monoclinic ordered Cs₀.₅Rb₀.₅Sn₀.₅Si₀.₅Te₂ in P2₁/c / r²SCAN+rVV10 / density 4.69 g/cm^3 / energy above the convex hull of competing phases -3 meV atom⁻¹ / cohesion energy 3.19 eV/atom
CsScP2Se6 in P312 / DD-r²SCANH with spin-orbit coupling / DD-r2SCANH minimum direct gap minus fundamental gap 0.10 eV
rhombohedral SnF₃ in R3̄c / G₀W₀@r²SCAN / reduction in band dispersion at E_F by G₀W₀ corrections to r²SCAN 2 % / G0W0 occupied bandwidth (r2SCAN starting point) 3.29 eV / quasiparticle residue Z_F at the Fermi surface in G₀W₀ starting from r2SCAN 0.59
hexagonal Pd₃NaGe₂ in P6/mmm, (213̄1) surface / DFT (r2SCAN) / surface energy 0.97 J m-2
orthorhombic AlNb₆Ta in Pmm2, (101) surface / DFT (r2SCAN) / surface energy 2.53 J m-2
monoclinic ordered K₃Ta₁.₅Nb₁.₅O₁₂B₂ in Pm / at 0 K, r²SCAN / largest linear electro-optic coefficient at constant strain 27.82 pm/V / largest clamped electro-optic figure of merit n³r/ε with ε along the field 3.18 pm/V / maximum clamped electro-optic figure of merit n³r 231.6 pm/V
triclinic ordered Hf₀.₈₇₅Ti₀.₁₂₅O₂ in P1 / hybrid DFT (HSE06) / a-axis lattice thermal conductivity at room temperature (BTE, HSE06) 3.73 W/mK / HSE06 phonon thermal conductivity in the b direction at room temperature from Boltzmann transport theory 3.69 W/mK / κ_L,c (300 K, BTE, HSE06) 3.32 W/mK / HSE06 BTE mean free path Λ_50 at 50% thermal conductivity accumulation at room temperature 24.3 nm / mean phonon thermal conductivity κ_ph at room temperature for isotopically pure material (Boltzmann transport, HSE06) 3.52 W/mK / four-phonon scattering rate normalized to the total rate for heat-carrying phonons at room temperature (BTE at the HSE06 level) 6.7 %
SbTeI in C2/m, carriers: electrons / HSE06 with spin-orbit coupling where it matters, over all directions / electron effective mass 0.30 m₀
NbV2 in Fd-3m, (110) surface / r²SCAN+rVV10 / surface energy 3.02 J m-2
orthorhombic ZrTm₂O₅ in Cmcm / r²SCAN0 (remark: 4f moments left out) / magnetic moment 0.00 μB/atom
orthorhombic IrSrO₃ in Cmcm, (011) surface / DFT (r2SCAN) / work function 4.51 eV; vs experiment: IrSrO3 (orthorhombic perovskite, Pnma): work function = 5.3 eV (film, XPS secondary electron cut-off)
hexagonal CoGe in P6₃/mcm / DFT (r2SCAN) / magnetic moment 0.00 μB/atom